{"formula": "monoclinic K3TaI2Cl6", "sg": "C2/m, monoclinic", "xc": "r²SCAN+rVV10", "volume per atom [A^3/atom]": 34.0}
{"formula": "orthorhombic Zn3In2Ga4", "sg": "Fmmm, orthorhombic", "xc": "r²SCAN", "volume per atom [A^3/atom]": 19.1}
{"formula": "monoclinic FeP4O12", "sg": "C2/c, monoclinic", "xc": "r²SCAN+U", "volume per atom [A^3/atom]": 13.2}
{"formula": "tetragonal YPd4Ga2", "sg": "P42/mnm, tetragonal", "xc": "r²SCAN", "volume per atom [A^3/atom]": 17.0}
{"formula": "orthorhombic CsLuZnTe2Se", "sg": "Cmcm, orthorhombic", "xc": "r²SCAN+rVV10", "volume per atom [A^3/atom]": 32.1}
{"formula": "monoclinic Ni2RhI6", "sg": "C2/m, monoclinic", "xc": "r²SCAN+U+rVV10", "volume per atom [A^3/atom]": 29.7}
{"formula": "ScNiRu2Ga4", "sg": "R-3m", "xc": "r²SCAN", "volume per atom [A^3/atom]": 14.6}
{"formula": "MnSn2F6", "sg": "C2/c", "xc": "r²SCAN+U", "volume per atom [A^3/atom]": 18.1}
{"formula": "orthorhombic CeRu2Al10", "sg": "Cmcm, orthorhombic", "lab value": "volume 16.59 Å³/atom (293 K, diffraction)", "xc": "r²SCAN", "volume per atom [A^3/atom]": 16.3}
{"formula": "monoclinic CoSn3Te", "sg": "P21, monoclinic", "xc": "r²SCAN+rVV10", "volume per atom [A^3/atom]": 24.3}
{"formula": "Ti4IrCu", "sg": "P4/mmm", "xc": "r²SCAN", "volume per atom [A^3/atom]": 15.3}
{"formula": "monoclinic CsZnMnCl5", "sg": "C2/c, monoclinic", "xc": "r²SCAN+U+rVV10", "volume per atom [A^3/atom]": 27.8}
{"formula": "half-Heusler TaFeSb", "xc": "r²SCAN", "volume per atom [A^3/atom]": 17.2}
{"formula": "V2CSb", "sg": "R-3m", "xc": "r²SCAN", "volume per atom [A^3/atom]": 13.8}
{"formula": "orthorhombic TiCoIrPt", "sg": "Pmmm, orthorhombic", "xc": "r²SCAN", "volume per atom [A^3/atom]": 13.8}
{"formula": "monoclinic Cu4Zn5Ga", "sg": "C2/m, monoclinic", "xc": "r²SCAN", "volume per atom [A^3/atom]": 13.7}
{"formula": "monoclinic C14H16N2O2", "sg": "P21, monoclinic", "xc": "r²SCAN+rVV10", "volume per atom [A^3/atom]": 8.8}
{"formula": "trigonal Nb3Fe8Al", "sg": "P3m1, trigonal", "xc": "r²SCAN", "volume per atom [A^3/atom]": 13.4}
{"formula": "KCo2PdCl8", "sg": "P-1", "xc": "r²SCAN+U+rVV10", "volume per atom [A^3/atom]": 23.9}
{"formula": "rhombohedral Ca2Pd3Bi", "sg": "R-3m, rhombohedral", "xc": "r²SCAN", "volume per atom [A^3/atom]": 21.1}
{"formula": "Ba3InTi2O9", "sg": "P-3m1", "xc": "r²SCAN", "volume per atom [A^3/atom]": 13.6}
{"formula": "triclinic sodium ferrate(IV) (Na4FeO4)", "sg": "P-1, triclinic", "lab value": "volume 13.48 Å³/atom (diffraction)", "xc": "r²SCAN", "volume per atom [A^3/atom]": 13.1}
{"formula": "monoclinic Y2Au2Zn3", "sg": "C2/m, monoclinic", "xc": "r²SCAN", "volume per atom [A^3/atom]": 19.5}
{"formula": "monoclinic Fr3YS3", "sg": "C2/m, monoclinic", "xc": "r²SCAN+rVV10", "volume per atom [A^3/atom]": 41.2}